Simulation summary

compound	symmetry	case	theory	remark	highest optical phonon frequency at Γ [cm⁻¹]	expt.
S1 Se5 Ti3	P3m1	-	r2SCAN+D3(BJ)	without LO-TO splitting	357	-
wurtzite GaP	-	+0.5% biaxial strain in the (11-20) plane	PBEsol	without LO-TO splitting	362	unstrained GaP (zinc blende, F-43m): highest zone-centre phonon 367 cm⁻¹ (Raman spectroscopy)